DFT results

1. zincblende ZnS, [001] axis strained uniaxially by +3%: PET-OMat-S (machine-learned potential) cell volume per atom 20.4 Å³ per atom [observed: unstrained ZnS (F-43m): volume = 19.84 Å³/atom (diffraction)]
2. GaAlN2 in R3m, at 1.5 GPa: HSE06@PBE calculated direct band gap 4.092 eV
3. β-MoB2, biaxially strained by +0.5% in the (0001) plane: PBEsol ρab (phonon-limited, 300 K) 12.91 uOhm cm, c-axis resistivity due to electron-phonon scattering at 300 K 6.279 uOhm cm, total EPC strength λ 0.376, electronic mean free path ℓ at 300 K 9.880 nm [observed: unstrained MoB2 (phase not stated): resistivity = 45 μΩ cm (293 K)]
4. MgZnSSe in P3m1, at 1.5 GPa: revPBE effective mass of electrons 0.19 m_0
5. YGaN2 in P3m1, -2.25% biaxial strain in the (11-20) plane, other dimensions held: PBEsol (remark: doubtful) directionally averaged hole effective mass (harmonic mean) 1.912 m_0
6. BN in Fmm2, -0.5% biaxial strain in the (010) plane: rev-vdW-DF2 E_strain 1.575 meV/atom, avg. in-plane stress (+ = tension) -5.479 GPa
7. otavite (CdCO3) in R-3c: PET-OMAD-S (machine-learned potential) elastic stiffness constant C44 35.91 GPa, max. Γ phonon freq. (computed cell) 1378 cm^-1, Poisson's ratio (Voigt–Reuss–Hill average) 0.341, longitudinal sound velocity vl (polycrystalline) 5.431 km/s, S-wave velocity of the polycrystalline material 2.667 km/s, Debye temperature ΘD from the average sound velocity 395.8 K
8. Hf2Ge in I4/mcm, biaxially strained by +1.2% in the (001) plane: BLYP E_strain 4.657 meV/atom, avg. in-plane stress (+ = tension) 2.989 GPa
9. cubic perovskite CsHgF3 in Pm-3m: r2SCAN effective mass of electrons 0.35 m_0
10. LiZnP in F-43m: optB88-vdW lowest zone-center optical phonon frequency (negative if imaginary) 228.8 cm^-1
11. InB3N4 in P-43m, biaxially strained by +1.5% in the (001) plane: PBEsol on HSE06 bands with spin–orbit coupling (remark: doubtful) mean mobility of electrons over crystal directions at 300 K 102.7 cm2/V·s, average electron mobility in the strained plane at 300 K 135.8 cm2/V·s, out-of-plane component of the electron mobility μn under in-plane strain (300 K) 36.51 cm2/V·s, hole mobility μh at 300 K (averaged over directions) 37.39 cm2/V·s, μp (∥ strained plane, avg., 300 K) 29.44 cm2/V·s, hole mobility perpendicular to the strained plane at 300 K 53.28 cm2/V·s
12. fluorite-type AuGa2, +3% (001) biaxial strain, out-of-plane dimension fixed: PBEsol (remark: doubtful) E_strain 18.52 meV/atom